DFT results

Hf4VN4 (space group I4/m, No. 87) by PET-OMat-S (machine-learned potential) → atomic volume 12.3 Å3/atom
MoPt5 (space group P-62m, No. 189), (10-10) surface plane, film thickness 8.3 Å by hybrid DFT (HSE06) (remark: doubtful: it includes the strain energy of another functional's geometry) → surface formation energy 2.10 J/m2
YLuSi2 (space group Pm, No. 6) by r²SCAN+SOC → atomic volume 20.8 Å3/atom
PdAgS4 (space group P2/c, No. 13) by N12 (remark: doubtful: it includes the strain energy of another functional's geometry) → formation energy 0.02 eV atom⁻¹
Sr2MnWO6 (space group P21/c, No. 14), neutral Sr vacancy defect (Vac_Sr), relative to the pure elements, supercell of 40 atoms by DFT (r2SCAN) (remark: not the ground state) → defect formation energy 5.57 eV
Fe5Si3 (space group P63/mcm, No. 193) by PBEsol+DMFT → maximum dynamically screened moment of a d shell in the paramagnetic state 1.068 Bohr magnetons, largest instantaneous d-shell magnetic moment 1.992 Bohr magnetons
V2Al3, thin (100)-oriented layer, approximately 9 Å thick, {310} in cubic notation by DFT (PBEsol) → electronic density of states near the Fermi level (within about 0.2 eV) 0.785 states/eV per atom
SiP (space group R-3m), sheet, 3 layers by HSE06+D3 → calculated lowest direct bandgap 2.737 eV; vs lab value: bulk SiP (Cmc21): band gap = 1.71 eV
Sr3Al2Si2 (space group C2/m), Cd substituting for Al, 1 in 10 by hybrid DFT (HSE06) → energy of substitution 0.31 eV
TiCu2 (space group P63/mmc, No. 194) by EAM (force field) → G_Hill 49.04 GPa, Hill-averaged Young's modulus 130.1 GPa, C11 199.4 GPa, C12 90.32 GPa, C13 83.39 GPa, C33 214.7 GPa
MgTiCu4 (space group P4/mmm, No. 123), neutral Ti vacancy defect (Vac_Ti), calculated in a cell of 24 atoms by DFT (PBEsol) → electronic density of states near the Fermi level (within about 0.4 eV) 0.556 states/eV per atom, spin polarization ratio near the Fermi energy 5.03 %, largest local magnetic moment (spin contribution) 0.288 Bohr magnetons
Be25As2Te27 (space group Imm2), middle pair by DFT (r2SCAN) (remark: doubtful) → pair interaction energy E_int (negative values indicate attraction) -0.229 eV
Ga8Te2Se5S (space group P1, No. 1), substitutional Cl impurity at the Te site (Cl_Te) (site 2 of 2), substituted fraction x = 1/4 by DFT-LDA (remark: doubtful: it includes the strain energy of another functional's geometry) → energy of substitution -0.49 eV
Mg2LaPt (space group Cmcm, No. 63), substitutional Li impurity at the Mg site (Li_Mg), substituted fraction x = 1/12 by DFT-LDA → electronic density of states near the Fermi level (within about 0.4 eV) 0.601 states/eV per atom
BaAu2InSn (space group P4/nmm, No. 129) by r²SCAN+SOC → electronic density of states near the Fermi level (within about 0.2 eV) 0.497 states/eV per atom
Co2NiSi3 (space group P-3m1, No. 164), (11-20) surface plane, film thickness 7.8 Å by MACE-MPA-0 (machine-learned potential) → surface formation energy 0.95 J/m2
Ta2Ge (space group I4/mcm, No. 140), substitutional Sn impurity at the Ge site (Sn_Ge), with 12.5% tin by r²SCAN+D3(BJ)-ATM → electronic density of states near the Fermi level (within about 0.4 eV) 0.567 states/eV per atom
YSc2In2N5 (space group I4/mmm), (110) surface, 9.3 Å film by vdW-DF3-opt2 (remark: doubtful: it includes the strain energy of another functional's geometry) → surface formation energy 1.09 J/m2
RuO2 (space group P42/mnm, No. 136), substitutional P impurity at the Ru site (P_Ru), with 25% phosphorus by DFT (r2SCAN) (remark: doubtful) → volumetric strain based on volume per atom -2.817 %
SnSe2, 2D sheet by TASK → VBM depth below vacuum 6.47 eV
VCo3 (space group Pm-3m, No. 221), substitutional W impurity at the vanadium site (W_V), substituted fraction x = 1/8 by optB88-vdW → electronic density of states near the Fermi level (within about 0.4 eV) 0.967 states/eV per atom
RhNi3Pt (space group Cm, No. 8) by DFT (r2SCAN) → atomic volume 12.4 Å3/atom
ordered In0.5Al0.5S (space group C2/m, No. 12), substitutional N impurity at the S site (N_S) (2-fold site), substituted fraction x = 1/16 by DFT (PBEsol) → energy of substitution 1.67 eV
ZrS2I2 (space group C2/m, No. 12), 2D sheet, 2 layers thick by HSE06+D3 → electron affinity (EA) 4.33 eV